DFT results

[GGA-PBEsol] hexagonal lutetium (space group P63/mmc, no. 194), external pressure of 4 GPa (remark: without LO-TO splitting): highest Γ-point phonon frequency = 139 1/cm
[rev-vdW-DF2] tetragonal Ge3Ti (space group I4/mmm, no. 139) (remark: without LO-TO splitting): highest Γ-point phonon frequency = 207 1/cm
[GGA-PBEsol] full-Heusler Ni2SnTi (remark: without LO-TO splitting): highest Γ-point phonon frequency = 217 1/cm
[DFT-LDA] B3 beryllium selenide, external pressure of 5 GPa (remark: without LO-TO splitting): highest Γ-point phonon frequency = 560 1/cm; vs expt.: BeSe (F-43m): highest zone-centre phonon 501 cm⁻¹ (film, Raman scattering)